First-principles data

crystal & space group & system & lab value & method & remark & calculated minimum direct band gap [eV] \\
\hline
ordered Si0.5Ge0.1Sn0.4 & I-4m2 & at 4 GPa & - & PBEsol0+SOC & - & 1.224 \\
CsCl-type SrO & - & - & SrO (Fm-3m): smallest direct gap 5.79 eV (at X, at an unstated temperature, by optical measurements, on a single crystal) & HSE06 & - & 4.370 \\
YCuSe2 & P2/m & - & - & GW (G₀W₀@r²SCAN) & - & 1.789 \\
ordered Sn0.5Si0.5O2 & I-4 & - & - & PBE0 & - & 6.173 \\
ordered Cs0.5Na0.5MgSb0.25As0.75 & I4mm & biaxial ε_∥ = -3.6%, (001) plane & - & LDA & - & 0.683 \\
ZrNH & F-43m & - & - & GLLB-SC & - & 3.721 \\
Bi2Te3 & P21/m & - & Bi2Te3 (R-3m): smallest direct gap 0.18 eV & CAM-B3LYP & - & 3.499 \\
Zn6SSe2Te3 & P3m1 & - & - & GLLB-SC & - & 1.021 \\
ordered Hg0.5Zn0.5Se & Cm & at 4 GPa & - & optB88-vdW & doubtful: the gap is so narrow that the bands may be crossed or inverted & 0.035 \\
Cs2KLuCl6 & Fm-3m & - & - & RS-DDH & - & 8.362 \\
wolframite InTaO4 & P2/c & -1% biaxial strain in the (001) plane & - & PBEsol & - & 3.862 \\
SrCaO2 & P4/mmm & at 6 GPa & - & HSE06 & - & 4.897 \\